BaCu2O2 (No. 141)
functional: PBE
average volume per atom: 17.0 Å³/atom
measured: volume = 16.48 Å³/atom (diffraction)

HPbOCl (Pnma), Sb substituting for Pb, 1 in 8
functional: HSE06@PBE
computed largest energy gap near the Fermi level: 2.429 eV
computed HOMO-LUMO energy gap ΔEHL: 1.454 eV
net magnetic moment of the simulation cell (spin only): 1 Bohr magnetons
highest spin moment of any atom: 0.305 Bohr magnetons

Sc2InAl2N5 (No. 8), neutral Al monovacancy (V_{Al}) (6-fold site), 30-atom supercell, elemental reference states
functional: PBE
defect formation energy: 6.91 eV

(100) WGeSi surface (No. 12), t_film = 4.1 Å
functional: PBEsol
mean density of states in a window of roughly ±0.2 eV centred on EF: 0.527 states/eV per atom

SiGe5N8 (No. 6)
functional: PBEsol
a-axis length: 7.968 Å
unit cell dimension b: 3.052 Å
cell length c: 7.983 Å

Zr3CN (R-3)
functional: PBEsol
E_f: -1.15 eV atom⁻¹

inverse spinel MgGa2O4 (No. 74)
functional: PBEsol
a-axis length: 5.825 Å
unit cell dimension b: 5.917 Å
cell length c: 8.258 Å

1T-GeI2, Ga substitutional on Ge (Ga_{Ge}), substitution level 1/9
functional: mBJ
computed largest energy gap near the Fermi level: 1.491 eV
computed HOMO-LUMO energy gap ΔEHL: 0.000 eV
measured: undoped GeI2 (P-3m1): band gap = 2.59 eV (optical measurement)

InAl2N3, film with its surfaces parallel to the (11-20) planes, ~10 Å thick, indexed on the ordered crystal's axes, outermost In replaced by Ga
functional: r²SCAN
ionization potential: 5.64 eV

Ge2SbAlTe5 (No. 156), neutral Te monovacancy (V_{Te}) (next to 3 Ge and 3 Sb), simulation box of 36 atoms
functional: rVV10
average displacement of first-nearest-neighbor atoms away from the defect site: -0.039 Å
max. displacement of host atoms: 0.302 Å

(001) CrB-type NiB surface, t_film = 8.9 Å
functional: PBEsol
work function Φ: 5.31 eV

PtFe (No. 12), neutral Fe monovacancy (V_{Fe}), simulation box of 32 atoms
functional: PBE
mean density of states in a window of roughly ±0.4 eV centred on EF: 0.961 states/eV per atom
spin polarization ratio near the Fermi energy: -56.81 %
net magnetic moment of the simulation cell (spin only): 48.32 Bohr magnetons
highest spin moment of any atom: 2.981 Bohr magnetons

InBi, (100) film, about 10 Å thick, with P for the outermost Bi
functional: PBEsol
remark: doubtful
mean density of states in a window of roughly ±0.2 eV centred on EF: 0.280 states/eV per atom

ZnHgTe2 (No. 160)
functional: r²SCAN+rVV10
E_f: -0.32 eV atom⁻¹

(110) L10 PdNi surface, t_film = 5.6 Å
functional: PBEsol
work function Φ: 5.05 eV

Mo4SSe3Te4 (No. 156), Sb substitutional on Te (Sb_{Te}) (site 4 of 4), substitution level 1/12
functional: rVV10
remark: doubtful
computed largest energy gap near the Fermi level: 0.246 eV

(11-20) PbFCl surface (No. 194), t_film = 4.3 Å
functional: r²SCAN
surface energy per unit area: 0.25 J/m²

3R-Nb2CS2, nanosheet, thickness of 2 layers
functional: r²SCAN
mean density of states in a window of roughly ±0.2 eV centred on EF: 0.310 states/eV per atom

(11-20) CoAg surface (No. 187), t_film = 4.1 Å
functional: PBE
mean distance to the closest neighbouring atom: 2.475 Å
film thickness (nucleus to nucleus): 2.960 Å
smallest interatomic separation: 2.107 Å

LaYTe6 (Amm2)
functional: PBE+D3(BJ)
a-axis length: 4.319 Å
unit cell dimension b: 4.317 Å
cell length c: 25.64 Å
crystal density: 6.900 g/cm^3
mean distance to the closest neighbouring atom: 3.122 Å
mean interlayer d-spacing: 12.82 Å

(11-20) PbSnSeTe surface (No. 160), t_film = 4.4 Å
functional: PBEsol
ionization potential: 4.67 eV

SnGeSeTe (No. 6), nanosheet, 1L nanosheet
functional: HSE06@PBE
remark: doubtful
electron affinity χ: 3.20 eV

MnFe2Co (No. 99), Ti substitutional on Mn (Ti_{Mn}), 25% Ti-doped
functional: r²SCAN
remark: doubtful
mean density of states in a window of roughly ±0.4 eV centred on EF: 0.644 states/eV per atom
spin polarization ratio near the Fermi energy: 5.81 %
net magnetic moment of the simulation cell (spin only): 32.54 Bohr magnetons
highest spin moment of any atom: 2.827 Bohr magnetons

MgZn2O3 (P3m1), La substituting for Mg (site 1 of 2), 1 in 6
functional: r²SCAN
a-axis length: 3.318 Å
cell length c: 15.60 Å
mean distance between the dopant and its 4 nearest neighbours: 2.302 Å
ΔV_atom/V_atom: 4.603 %

(110) thortveitite-type In2Ge2O7 surface, t_film = 5.2 Å
functional: PBE0@PBE
computed direct band gap: 4.241 eV
measured: bulk In2Ge2O7 (C2/m): band gap = 4.43 eV

inverse Heusler Mn2CoAl (F-43m), (110) surface, 8.0 Å film
functional: PBEsol
remark: doubtful
highest spin moment of any atom: 2.992 Bohr magnetons

In3Ga2P3As2 (No. 8)
functional: PBE
average volume per atom: 25.3 Å³/atom

NaBiS2 (No. 166)
functional: PBE
computed largest energy gap near the Fermi level: 1.463 eV
computed HOMO-LUMO energy gap ΔEHL: 1.463 eV
measured: NaBiS2 (alloy, Fm-3m): band gap = 1.4 eV (nanostructure, optical absorption)

GaAl5N6 (No. 146), neutral Al monovacancy (V_{Al}) (site 1 of 3), 48-atom supercell, elemental reference states
functional: revPBE+D3(BJ)
remark: doubtful: it includes the strain energy of another functional's geometry
defect formation energy: 9.36 eV

ZnS, (110) film, about 10 Å thick, with Te for the outermost S
functional: PBEsol
electron affinity χ: 3.37 eV

Si3GeCSn (P1)
functional: PET-OMat-S (machine-learned potential)
G_VRH: 60.02 GPa
VRH Young's modulus: 147.3 GPa
largest normal-mode wavenumber at the simulation cell's Brillouin-zone center: 714.3 cm^-1
enthalpy of mixing ΔH_mix from the Cm end members Si3Ge2Sn and Si3C2Sn: -2.222 meV per atom

ScInGa2O6 (P-3m1), (10-10) surface, 8.6 Å film
functional: PBE
ionization potential: 6.42 eV